Computed values

HfTiS2Se2 (P2/m, #10), nanosheet, 3 layers / PBE+D3(BJ) (remark: doubtful) / D(E) averaged from about 0.2 eV below to about 0.2 eV above EF 0.108 states/eV per atom
Mg2AsI (R3m, #160) / HSEsol / theoretical largest spacing between adjacent energy levels near the Fermi level 1.380 eV / theoretical E_gap (HOMO-LUMO) 1.380 eV
Mo2S3Se (P3m1, #156), Sb on the Se site, 1 in 4 / PBE+D3(BJ) (remark: doubtful: the moment doesn't fit the electron count, so bands are partly filled on this k-mesh) / theoretical largest spacing between adjacent energy levels near the Fermi level 0.552 eV / theoretical E_gap (HOMO-LUMO) 0.000 eV; vs lab value: Mo2S3Se (alloy, P63/mmc): optical gap 1.79 eV (1 layer, photoluminescence)
K4ICl3 (Pm-3m, #221) / GGA-PBEsol / formation enthalpy -1.85 eV atom⁻¹
beta-tin silicon, Ga at a substitutional site, 1 in 32 / SCC-DFTB (tight binding) / D(E) averaged from about 0.4 eV below to about 0.4 eV above EF 0.399 states/eV per atom
TlBiS2 (R-3m) / MACE-MPA-0 (machine-learned potential) / V/N 28.1 Å³/atom; vs lab value: volume 26.59 Å³/atom (295 K, diffraction)
FeB-type manganese monoboride, (001) surface plane, 6.1 Å film / GGA-PBEsol / ⟨dNN⟩ 1.913 Å / slab thickness between the outermost nuclei 4.918 Å / shortest interatomic distance d_min 1.705 Å
In, (001) film, about 13 Å thick / GGA-PBE / work function Φ 3.91 eV
GaAl3Sb4 (R3m, #160), (11-20) surface plane, 4.4 Å film / GGA-PBE / surface energy per unit area 0.43 J/m²
GeSiO4 (Cmmm), N substituting for O (next to 2 Ge and 1 Si), 1 in 16 / r²SCAN / length of lattice vector a 6.073 Å / b lattice parameter 6.131 Å / cell parameter along the c axis 2.783 Å / average distance from the dopant site to its 3 nearest neighbors 1.861 Å / change in average atomic volume 0.998 %
Ta2WMoP4 (Amm2, #38), O on the P site (next to 1 Mo, 4 Ta and 1 W), 1 in 12 / r²SCAN / D(E) averaged from about 0.4 eV below to about 0.4 eV above EF 0.366 states/eV per atom
NiCu5 (C2/m) / DFT-LDA (remark: doubtful: it includes the strain energy of another functional's geometry) / formation enthalpy 0.02 eV atom⁻¹
NiAs-type chromium monotelluride (P6_3/mmc, #194), (10-10) surface plane, 3.5 Å film / revPBE (remark: doubtful: it includes the strain energy of another functional's geometry) / surface energy per unit area 0.21 J/m²
InAlS3 (Cc, #9) / r²SCAN / ρ_calc 3.218 g cm⁻³ / ⟨dNN⟩ 2.268 Å / length of lattice vector a 11.74 Å / b lattice parameter 6.775 Å / cell parameter along the c axis 7.246 Å / interaxial angle β in the conventional cell 121.5 °
Bi2Sb2S3TeSe2 (Pm, #6) / rev-vdW-DF2 / alloy formation enthalpy from the R3m parent compounds Bi2Sb2S3Te3 and Bi2Sb2S3Se3 3.357 meV per atom
hcp Y (P63/mmc) / GGA-PBEsol / D(E) averaged from about 0.4 eV below to about 0.4 eV above EF 1.651 states/eV per atom / direction-averaged ωp 4.186 eV / intraband plasma frequency ωp (E ∥ ab) 3.525 eV / ωp ∥ c 5.263 eV / ρ × λ (directional average) 9.774 10⁻¹⁶ Ω m² / bulk resistivity × MFP, basal plane 13.86 10⁻¹⁶ Ω m²
diiron boride (I4/mcm, #140) / revPBE / magnetization M 1.09 μB/atom; vs lab value: saturation moment per atom 1.27 μB (extrapolated to 0 K)
Ga2AlP3 (P3m1, #156) / HSE06@PBE / theoretical band gap Eg 2.25 eV
Mo2SiGe, (100) film, about 10 Å thick, with Nb for the outermost Mo / GGA-PBE / work function Φ 3.86 eV
Ba2ZnO3 (C2/c, #15), neutral missing O atom (site 3 of 4), 24-atom cell / GGA-PBE / theoretical largest spacing between adjacent energy levels near the Fermi level 1.590 eV / theoretical E_gap (HOMO-LUMO) 1.590 eV
bromargyrite (silver bromide), (001) surface plane, 8.8 Å film / HSE06@PBE / theoretical band gap Eg 2.21 eV; vs lab value: bulk AgBr (NaCl structure, Fm-3m): band gap 2.68 eV (indirect, at low temperature)
SnGe5Si2 (P3m1, #156), B on the Si site (site 2 of 2), 1 in 8 / DFT-LDA (remark: doubtful) / D(E) averaged from about 0.4 eV below to about 0.4 eV above EF 0.081 states/eV per atom
CaTiN2 (I-42d, #122) / vdW-DF-C09 / formation enthalpy -1.82 eV atom⁻¹
Zn5S2Se2Te (Imm2, #44), (010) surface plane, 6.0 Å film / GGA-PBEsol (remark: doubtful: the cells may differ in a second way, such as a distortion that only some of them made, so their differences needn't come from the stated change) / theoretical band gap Eg 1.46 eV